Simulation summary

| compound | space group | system | functional | remark | result | lab value |
|---|---|---|---|---|---|---|
| ReB2-type ruthenium diboride | - | (10-10) surface plane, 10.0-Å-thick slab | WC | - | calculated band gap 0.0 eV | bulk RuB2 (Pmmn): band gap = 0 eV (a metal, no gap) |
| NaInGe2O6 | C2/c | neutral oxygen vacancy (2-fold site), 40 atoms per supercell, pure elements as reference | LDA | doubtful: it includes the strain energy of another functional's geometry | formation energy 4.1 eV | - |
| tetragonal VIr | - | arsenic incorporated on the iridium sublattice, 1 of 16 replaced | r2SCAN | - | lattice constant a 2.718 Å; lattice constant c 3.696 Å; mean distance from the doped site to its 12 nearest neighbours 2.721 Å; change in volume per atom 0.078 % | - |
| TiS2 | P-3m1 | Cu substituting for Ti, 1 in 9 | PET-OMat-S (machine-learned potential) | doubtful: it includes the strain energy of another functional's geometry | substitution energy 5.2 eV | - |
| Zr3Ni2Si4 | C2/m | hafnium incorporated on the zirconium sublattice (13-fold site), 1 of 9 replaced | HSE06 | - | density of states within about 0.4 eV of the Fermi level 0.281 states/eV per atom | - |
| RuCu3Al8 | Pm-3m | Pd substituting for Cu, 1 in 6 | BEEF-vdW | - | density of states within about 0.4 eV of the Fermi level 0.427 states/eV per atom | - |
| Pb2Sn2Se3Te | Pmmm | neutral tellurium on the tin site, 32 atoms per supercell, pure elements as reference | LDA | doubtful | formation energy 1.1 eV | - |
| Y2Pt2Pd4B | I4/mmm | - | HISS | - | density of states within about 0.4 eV of the Fermi level 0.283 states/eV per atom | - |
| Hf3S5Te | P31m | atomically thin sheet, 2L | mBEEF | - | electron effective mass 0.45 electron masses | - |
| Co2ZnSn4 | R-3m | - | r2SCAN | - | volume 19 Å³ per atom | - |
| ZrTiSnS6 | R3 | - | HSE06+D3(BJ) | - | calculated band gap 1.0 eV | - |
| Li2CaAg2P2 | R-3m | (10-11) surface plane, 10.9-Å-thick slab | AM05 | - | electron affinity 2.9 eV | - |
| LaCu2SnSb | - | (110) film, about 9 Å thick ({100} on the underlying tetragonal axes) | BLYP | - | density of states within about 0.2 eV of the Fermi level 0.421 states/eV per atom | - |
| Sc2PAs | P4/mmm | neutral lithium at an interstitial site, supercell of 32 atoms | r2SCAN | - | density of states within about 0.4 eV of the Fermi level 0.141 states/eV per atom | - |
| Ge2Bi2Te5 | R3m | zinc incorporated on the bismuth sublattice (site 2 of 2), 1 of 8 replaced | PET-OMat-S (machine-learned potential) | doubtful: it includes the strain energy of another functional's geometry | substitution energy -0.4 eV | - |
| Np2Pd2In | P4/mbm | - | LDA | not the ground state | magnetic moment 1.5 μB per atom | - |
| Ba2BiTaO6 | C2/m | hydrogen incorporated on the oxygen sublattice (4-fold site), 1 of 18 replaced | HSE06 | - | lattice constant a 10.48 Å; lattice constant b 5.976 Å; lattice constant c 6.190 Å; mean distance from the doped site to its nearest neighbour 1.969 Å; change in volume per atom 1.595 % | - |
| Fe2Co5Ni2Pd3 | C2/m | - | PBEsol | - | magnetic moment 1.4 μB per atom | - |
| Sr2AsI | R-3m | (11-20) surface plane, 18.2-Å-thick slab | PBEsol | - | electron affinity 2.4 eV | - |
| CrAl8 | I4/mmm | neutral aluminum vacancy (next to 10 Al and 2 Cr), 27-atom simulation cell, Cr-rich chemical potentials | MACE-MPA-0 (machine-learned potential) | - | formation energy 0.6 eV | - |
| SrCoGe2 | R-3m | neutral Ge vacancy, 32-atom cell | r2SCAN+rVV10 | doubtful | net spin moment of the cell 7.627 μB | - |
| Y3RhNi | P2_1/m | (110) surface plane, 13.7-Å-thick slab | HSE06 | - | work function 2.8 eV | - |
| Sr4SiGe3F4 | Pm | - | GW (G0W0 from r2SCAN) | - | calculated band gap 1.5 eV | - |
| Ti6GaSi | P-6m2 | neutral titanium vacancy (site 1 of 2), supercell of 24 atoms | HSE06 | - | density of states within about 0.4 eV of the Fermi level 0.625 states/eV per atom | - |
| Ba4InO | I41/a | (001) surface, 4.5 Å film | HSE06 | - | calculated band gap 0.0 eV | - |
| CsRbNbVN4 | F-43m | - | HSEsol | - | calculated band gap 1.9 eV | - |
| Mg2AgAuO4 | Cmmm | - | SevenNet-0 (machine-learned potential) | - | formation energy -1.3 eV per atom | - |
| Ag5AuSn2 | Amm2 | - | AM05 | doubtful | density of states within about 0.4 eV of the Fermi level 0.307 states/eV per atom | - |
| Sc3Ag3TeSe5 | P31m | - | PBEsol | - | transverse speed of sound in a polycrystal 1.952 km/s; elastic Debye temperature 234.8 K | - |
| Ca2Ni | Cmcm | (100) surface plane, 8.3-Å-thick slab | PBEsol | - | work function 2.8 eV | - |
| Pb2CdSeTe2 | Imm2 | (010) surface plane, 12.4-Å-thick slab | r2SCAN | - | surface energy 0.2 J/m² | - |
| Al5N4As | Cm | neutral nitrogen vacancy (site 1 of 2), 30 atoms per supercell, pure elements as reference | PBEsol | - | formation energy 4.1 eV | - |